DFT results

compound & space group & case & theory & remark & result & experimental value \\
\hline
(100)-oriented PtSeSn surface & Pca2$_1$, orthorhombic & 9.4 Å film & hybrid DFT (HSE06) & doubtful: it includes the strain energy of another functional's geometry & surface formation energy 1.00 J/m2 & - \\
Nb$_2$RuTe$_4$ & C2/m, monoclinic & - & SevenNet-l3i5 (machine-learned potential) & - & volume per atom 23.5 Å^3/atom & - \\
MnSi$_2$Zr$_6$ & P$\bar{6}$2m, hexagonal & - & DFT (LDA) & - & density of electronic states g(E) within roughly 0.4 eV on either side of the Fermi level 1.075 states/eV per atom & - \\
(101)-oriented AgMgSc$_4$ surface & P4/mmm, tetragonal & 12.6 Å film & DFT (r2SCAN) & - & surface formation energy 1.36 J/m2 & - \\
AsNbO$_4$ & P$\bar{1}$, triclinic & neutral interstitial copper atom, 36-atom cell & r2SCAN+D3(BJ)-ATM & - & total spin moment m$_s$ of the cell 1 Bohr magnetons; largest atomic spin magnetic moment 0.180 Bohr magnetons & - \\
Ga$_2$In$_3$Te$_5$ & C2/m, monoclinic & neutral tellurium antisite on the indium site (site 2 of 2), 30-atom cell & r2SCAN+D3(BJ)-ATM & - & density of electronic states g(E) within roughly 0.4 eV on either side of the Fermi level 0.401 states/eV per atom & - \\
BiNiY & I$\bar{4}$m2, tetragonal & neutral nickel antisite on the bismuth site, under +2% of biaxial strain in the (001) plane, 24-atom cell & DFT-PBEsol & - & average outward breathing displacement of the defect's nearest neighbours 0.000 Å; maximum host-atom displacement 0.118 Å & - \\
Pb8SSe6Te & Cmmm & neutral Te-on-Pb antisite (next to 6 Se), 32-atom cell & DFT-PBEsol & doubtful & total spin moment m$_s$ of the cell 0.325 Bohr magnetons; largest atomic spin magnetic moment 0.107 Bohr magnetons & - \\
Cd$_4$Se$_5$Zn & I$\bar{4}$, tetragonal & - & DFT (r2SCAN) & - & volume per atom 27.5 Å^3/atom & - \\
FeNi2 & P-62m & (10-10) surface, 17.6 Å film & HSE12 & doubtful: the cells may be in different spin or electronic states, so their differences needn't come from the stated change & density of electronic states g(E) within roughly 0.2 eV on either side of the Fermi level 0.229 states/eV per atom; near-E$_F$ spin polarization -2.87 %; largest atomic spin magnetic moment 3.350 Bohr magnetons & - \\
BaS$_4$Se$_2$Ta$_2$ & Cm, monoclinic & - & PET-MAD-S 1.6 (machine-learned potential) & - & θ$_D$ from elastic constants 186.7 K & - \\
NbPtCu & P-6m2 & - & MACE-MPA-0 (machine-learned potential) & without LO-TO splitting & top zone-centre optical mode 229 1/cm & - \\
Ba2MgAg7 & P-4m2 & - & r2SCAN+SOC & - & density of electronic states g(E) within roughly 0.4 eV on either side of the Fermi level 0.392 states/eV per atom & - \\
Al$_4$As$_4$GaSb & C2, monoclinic & - & DFT (r2SCAN) & - & volume per atom 24.0 Å^3/atom & - \\
Co$_4$Ti$_3$V & P4/mmm, tetragonal & - & SevenNet-0 (machine-learned potential) & without LO-TO splitting & top zone-centre optical mode 207 1/cm & - \\
Se$_4$SnZr & P2/c, monoclinic & two-dimensional structure, 2 layers & r2SCAN+D3(BJ) & - & computed smallest valence-to-conduction band gap at the same k-point 0.785 eV & - \\
Cr$_4$Mo$_2$V$_3$ & P$\bar{3}$m1, trigonal & - & DFT (r2SCAN) & - & lattice constant a 4.175 Å; lattice constant c 7.681 Å; volumetric mass density 7.917 g cm⁻³; mean nearest-neighbour (NN) spacing 2.518 Å; shortest interatomic distance 2.474 Å & - \\
AlIn$_4$P$_2$Sb$_3$ & Imm2, orthorhombic & - & PET-OMat-S (machine-learned potential) & without LO-TO splitting & top zone-centre optical mode 331 1/cm & - \\
(100)-oriented CoGe$_3$Pr surface & I4mm, tetragonal & 6.4 Å film & DFT-PBEsol & doubtful & net magnetic moment μ 0.40 Bohr magnetons per atom & - \\
SSb$_4$SeTe$_4$ & - & neutral antimony vacancy (site 4 of 4) in a sheet, 20-atom cell & DFT-PBEsol & - & thickness excluding van der Waals radii 7.540 Å; average outward breathing displacement of the defect's nearest neighbours -0.066 Å; maximum host-atom displacement 1.404 Å & - \\
ZrNi8Zn3 & P3m1 & neutral Zr-on-Ni antisite (site 2 of 4), 36-atom cell & DFT-PBEsol & - & density of electronic states g(E) within roughly 0.4 eV on either side of the Fermi level 0.870 states/eV per atom & - \\
tetragonal copper cadmium germanium selenide & - & bismuth at the cadmium position, 1 in 5 & r2SCAN0 & doubtful & computed width of the largest electronic gap close to E$_F$ 1.301 eV; computed energy gap between occupied and unoccupied states 1.301 eV & undoped Cu2CdGeSe4 (I-42m): band gap = 1.14 eV (powder, external quantum efficiency edge) \\
orthorhombic germanium(II) selenide & - & manganese at the germanium position, 1 in 16 & rVV10 & - & substitution energy E$_{sub}$ 0.46 eV & - \\
Hf4Ti2SiGe3 & Amm2 & - & HISS & - & computed E$_g$ 0.00 eV & - \\
Ba3In2BiSb3 & Cm & - & AM05 & - & density of electronic states g(E) within roughly 0.4 eV on either side of the Fermi level 0.231 states/eV per atom & - \\
Ti$_3$W$_5$ & C2/m, monoclinic & neutral tungsten antisite on the titanium site (next to 8 Ti and 6 W), 24-atom cell & DFT (r2SCAN) & - & maximum host-atom displacement 0.050 Å & - \\
CdS$_2$Sn & P4/mmm, tetragonal & indium at the tin position, 1 in 8 & rVV10 & - & substitution energy E$_{sub}$ 0.00 eV & - \\
B$_4$Ca$_2$NiRh$_4$ & Fmmm, orthorhombic & - & TM & - & density of electronic states g(E) within roughly 0.4 eV on either side of the Fermi level 0.189 states/eV per atom & - \\
Fe$_5$GaIr$_3$Ni$_3$ & C2, monoclinic & - & hybrid DFT (HSE06) & - & net magnetic moment μ 1.58 Bohr magnetons per atom & - \\
Y2Pt6Si & R-3m & (0001) surface, 5.8 Å film & AM05 & doubtful: it includes the strain energy of another functional's geometry & surface formation energy 1.20 J/m2 & - \\
Sc2InAlN4 & P4/mmm & neutral Sc-on-Al antisite, 32-atom cell, from the pure elements & DFT-PBEsol & - & formation energy -2.10 eV & - \\
(100)-oriented CoHf$_2$Sn surface & P2$_1$/m, monoclinic & 16.3 Å film & DFT-PBEsol & - & density of electronic states g(E) within roughly 0.2 eV on either side of the Fermi level 0.808 states/eV per atom & - \\